P2SrZn2 (P-3m1, trigonal); LDA; computed direct band gap 0.790 eV [experiment: smallest direct gap 1.89 eV (powder, diffuse reflectance)]
MgRb2Se4Sn (I-4, tetragonal); PET-OMAD-S (machine-learned potential) (remark: without LO-TO splitting); highest Γ-point phonon frequency 299 1/cm
AsCa2MgN (P4/mmm, tetragonal); r²SCAN; atomic volume 19.2 Å3/atom
Zr3GeO8 (Pmmm); vdW-DF-cx; heat of formation -3.19 eV/atom
OsPdP (F-43m); PBEsol+DMFT; maximum long-time d-shell magnetic moment in the paramagnetic phase 0.000 Bohr magnetons; highest instantaneous on-site magnetic moment of the d electrons 0.811 Bohr magnetons; mass enhancement factor 1.007
CsIr3Rb2S6 (Cm, monoclinic), (001) in-plane biaxial strain of +2%; r²SCAN (remark: without LO-TO splitting); highest Γ-point phonon frequency 353 1/cm
AlO (Imm2, orthorhombic); rVV10; computed energy band gap 2.46 eV
MgN4Sc2Zr (I-42m, tetragonal); HSE06; heat of formation -1.52 eV/atom
Lu3C (Immm); PBEsol (remark: without LO-TO splitting); highest Γ-point phonon frequency 405 1/cm
O2Ti3VZr2 (Imm2, orthorhombic); PBEsol (remark: without LO-TO splitting); highest Γ-point phonon frequency 540 1/cm
MgHgS2 (I41/amd); WC; mean density of states in a window of roughly ±0.2 eV centred on EF 0.151 states/eV per atom
Ag2GeHgS2Te2 (C2, monoclinic), -3% [010] uniaxial strain; HSE06; computed direct band gap 0.745 eV